Calculations on SnSiO4 (C2) with HSE06@PBE yield a calculated band gap of 4.66 eV. With vdW-DF-cx, we obtain for Ba2SrZr3O9 (Cmmm) (at 5 GPa) a calculated band gap of 3.18 eV. Calculations on GeSiCSn (Pm) with LAK yield a calculated band gap of 0.00 eV. Calculations on BiSb<sub>3</sub>Te<sub>6</sub> (R3m) ((010) biaxial strain, ε = +4.5%) with PBE+D3(BJ) yield a calculated band gap of 0.00 eV. Experiment gives unstrained BiSb3Te6 (alloy, R-3m) a band gap of 0.17 eV (FTIR absorption edge). Calculations on Sn<sub>3</sub>S<sub>5</sub>Se (P3m1) (uniaxial [11-20] strain of +2%) with PBE0@PBE yield a calculated band gap of 2.04 eV. With HSE06@PBE, we obtain for GaAlN2 (P3m1) a calculated band gap of 4.22 eV. With GGA-PBEsol, we obtain for GST (Cm) (uniaxial [001] strain of +3%) (remark: doubtful: the gap is so narrow that the bands may be crossed or inverted) a calculated band gap of 0.12 eV. When unstrained Ge2Sb2Te5 (amorphous) is measured, the optical gap is 0.7 eV (optical absorption). With HSE06@PBE, we obtain for orthorhombic strontium stannate (Pnma) (under 2.5 GPa) a calculated band gap of 3.61 eV. Experiment gives SrSnO3 (perovskite, Pnma) at ambient pressure an optical gap of 4.06 eV. With HSE06 hybrid DFT, we obtain for SiGe (Pmma) a calculated band gap of 0.93 eV. In experiments on Si0.5Ge0.5 (alloy, amorphous), the optical gap is 1.43 eV (film, hydrogenated a-Si,Ge:H, about 50 at.% Ge, magnetron sputtered, Tauc plot). With LAK, we obtain for NbMoCN (P3m1) (+1.5% uniaxial strain along [0001]) a calculated band gap of 0.00 eV. With GGA-PBE, we obtain for InAlN<sub>2</sub> (Pmc2<sub>1</sub>) ((001) biaxial strain, ε = +1.6%) a calculated band gap of 1.23 eV. In experiments on Al0.5In0.5N (alloy, wurtzite, P63mc), the optical gap is 2.56 eV (film, sputtered on sapphire, degenerate n-type 10^20-10^21 cm-3, Burstein-Moss shifted). With GGA-PBE, we obtain for Ta<sub>5</sub>NbN<sub>6</sub> (Cm) ((010) plane strained biaxially by +1%, remaining dimensions unchanged) a calculated band gap of 0.00 eV.